formula & space group & case & method & remark & result & observed \\
\hline
ordered Cd$_{0.5}$Zn$_{0.5}$Se & P$\bar{4}$m2, no. 115 & ε$_{biax}$ = +1% in the (001) plane & TASK & - & calculated smallest direct gap 2.234 eV & unstrained Cd0.5Zn0.5Se (alloy, F-43m): band gap = 2.1 eV (experimental value quoted from Adachi's 2009 compilation) \\
Ca1 Cd1 Ru1 Zn3 & R3m, no. 160 & - & HSE06 & - & density of states within about 0.4 eV of the Fermi level 0.269 states/eV per atom; highest zone-centre vibration of the computed cell 251.6 cm⁻¹ & - \\
rock-salt SrO & Fm-3m & at 4 GPa & PBEsol & without LO-TO splitting & highest zone-center phonon frequency 230 cm-1 & SrO (Fm-3m) at ambient pressure: highest zone-centre phonon = 224 cm⁻¹ \\
ordered InAs$_{0.75}$Sb$_{0.25}$ & R3m, no. 160 & ε$_{biax}$ = -1% in the (0001) plane & N12 & - & energy relative to the unstrained cell 2.077 meV/atom; mean in-plane stress, positive in tension -1.094 GPa & - \\
SrIr2Si2 & I4/mmm & - & LDA & - & formation energy -0.92 eV/atom & - \\
C2 V2 W1 & R3m, no. 160 & - & PET-OMat-S (machine-learned potential) & - & bulk modulus 262 GPa & - \\
Ga1 Pd4 Sn1 Zn2 & P4/mmm, no. 123 & - & r2SCAN+SOC & - & calculated band gap 0.00 eV & - \\
Mg5 Zn1 & P$\bar{6}$2m, no. 189 & - & HSE06 & doubtful: it includes the strain energy of another functional's geometry & formation energy 0.00 eV/atom & - \\
modified-fluorite ruthenia & - & - & OFR2 & - & calculated band gap 0.00 eV & RuO2 (phase not stated): band gap = 0 eV (metallic, no gap) \\
ordered Al$_{0.5}$In$_{0.5}$P$_{0.25}$As$_{0.25}$Sb$_{0.5}$ & Fmm2, no. 42 & - & MACE-MPA-0 (machine-learned potential) & - & longitudinal speed of sound in a polycrystal 4.373 km/s; transverse speed of sound in a polycrystal 2.295 km/s; elastic Debye temperature 250.2 K & - \\
Se6 Sn2 Ti1 & C2/m, no. 12 & [010] axis strained uniaxially by -2.4% & rVV10 & - & density of states within about 0.2 eV of the Fermi level 0.377 states/eV per atom; energy relative to the unstrained cell 2.897 meV/atom; uniaxial stress, positive in tension -1.306 GPa & - \\
Na2TiO3 & C2/c & - & PBEsol & - & static dielectric constant 10.1 & - \\
TaCu3 & Pm-3m & - & OFR2 & - & density of states within about 0.2 eV of the Fermi level 1.474 states/eV per atom; mean Fermi velocity 2.420 10⁵ m/s & - \\
As2 Ba1 Cd1 Cu1 & I$\bar{4}$m2, no. 119 & - & OFR2 & - & volume 22.8 Å³/atom & - \\
Al3 As2 P1 & I$\bar{4}$m2, no. 119 & ε$_{biax}$ = +1% in the (001) plane & GFN1-xTB (tight binding) & - & energy relative to the unstrained cell 1.133 meV/atom; mean in-plane stress, positive in tension 0.830 GPa & - \\
C2 Ti1 V2 & R$\bar{3}$m, no. 166 & - & r²SCAN & - & lowest optical phonon at the zone centre (negative if imaginary) 157.7 cm⁻¹ & - \\